Within PET-OMat-S+D3(BJ) (machine-learned potential), Ba1 Nb2 O8 Ti1 (P-3m1, No. 164) (+3% uniaxial deformation along [11-20]) is found to have a volume of 17.4 Å³/atom. Al1 In2 P3 (Cm, No. 8) was studied in optPBE-vdW, where its volume equals 21.8 Å³/atom. Sc2Rh3In2 (R-3m) was studied in N12, where its volume equals 18.0 Å³/atom. Experimentally, Cu3 Pd1 (P4/mmm) has a volume of 12.50 Å³/atom (diffraction). Within r2SCAN+rVV10, Cu3 Pd1 (I4/mmm, No. 139) is found to have a volume of 12.3 Å³/atom. Hf2NbC2 (R-3m) was studied in HSE06 hybrid DFT, where its volume equals 14.2 Å³/atom. Within r2SCAN meta-GGA, Ba2InPO6 (Fm-3m) is found to have a volume of 12.4 Å³/atom. Within r2SCAN meta-GGA, Au2 Mo1 Ta1 (Cmmm, No. 65) is found to have a volume of 16.7 Å³/atom. Sr4 Zn1 (I4/m, No. 87) was studied in PET-OMAD-S (machine-learned potential), where its volume equals 42.3 Å³/atom.